DFT results

TiGeO4 (space group Cmmm) by DFT-r2SCAN → mean atomic volume 9.9 A^3/atom
(110)-oriented orthorhombic NiPdSi2 surface (space group Pmm2, orthorhombic), 6.8 Å film by SevenNet-l3i5 (machine-learned potential) → surface formation energy 0.83 J m⁻²
tetragonal N4O3Sc2Si3 (space group P-42_1m, tetragonal) by MACE-MPA-0 (machine-learned potential) → E_f -2.04 eV/atom
GeSiO4 (space group Cmmm), (100) surface, 15.3 Å film by MACE-MPA-0 (machine-learned potential) → surface formation energy 1.13 J m⁻²
monoclinic Cd2O7V2 (space group C2/m, monoclinic) by DFT-PBE → mean atomic volume 14.6 A^3/atom; vs experiment: Cd2O7V2 (P-1): volume = 12.79 Å³/atom (296 K, diffraction)
monoclinic C5TiZr4 (space group C2/m, monoclinic) by DFT-PBE → a-axis lattice constant 10.88 Å, b lattice parameter 3.285 Å, unit cell dimension c 8.035 Å, theoretical density 6.281 g/cm³, average nearest-neighbour interatomic distance 2.289 Å, lattice angle β of the conventional cell 119.5 degrees
LiC6 (space group P6/mmm), (10-10) surface, 14.9 Å film by DFT-PBEsol → average nearest-neighbour interatomic distance 1.524 Å, slab thickness between the outermost nuclei 13.58 Å, closest atom–atom distance 1.292 Å
MnCoFeNi5 (space group P4/mmm) by MEAM (force field) → Hill-averaged shear modulus G_H 75.38 GPa, modulus of elasticity (Hill average) 198.4 GPa, elastic stiffness constant C11 241.4 GPa, elastic stiffness constant C12 155.2 GPa, elastic stiffness constant C13 143.6 GPa, elastic stiffness constant C33 253.7 GPa
(10-10)-oriented wurtzite InN surface, 9.2 Å film by DFT-HSE06 → ionization potential (IP) 5.68 eV
TiWCu2 (space group P4mm) by DFT-PBEsol (remark: doubtful: it includes the strain energy of another functional's geometry) → mixing enthalpy with respect to P4/nmm TiCu and P4/nmm WCu 57.69 meV/atom
monoclinic HfO4Si (space group P2_1, monoclinic), aluminum incorporated on the silicon sublattice (site 1 of 2), 1 in 4 by DFT-HSE06 → theoretical largest energy gap near the Fermi level 5.374 eV, theoretical highest occupied to lowest unoccupied eigenvalue gap 0.412 eV, net spin magnetic moment per cell 1 μB, largest local spin magnetic moment μ_spin 0.246 μB; vs experiment: undoped HfO4Si (amorphous): band gap = 6.0 eV
Mg2Zn3S4Se (space group R3m) by DFT-PBEsol → a-axis lattice constant 3.897 Å, unit cell dimension c 48.18 Å
CuI (space group P3m1), sheet, 3 layers by PBE+D3(BJ) → average nearest-neighbour interatomic distance 2.607 Å, vertical distance between the top and bottom atoms 18.16 Å, average layer-to-layer distance 7.135 Å
InSn, (010) thin film, about 10 Å thick ({110} on the underlying cubic axes) by DFT-PBEsol (remark: doubtful) → near-Fermi-level density of states (DOS, window half-width ≈ 0.2 eV) 0.462 states/eV per atom
C14 SrMg2 (space group P63/mmc) by DFT (LDA) → near-Fermi-level density of states (DOS, window half-width ≈ 0.4 eV) 0.709 states/eV per atom
(010)-oriented orthorhombic Al3NiPtTi surface (space group Amm2, orthorhombic), 5.8 Å film by WC → E_vac − E_F 4.27 eV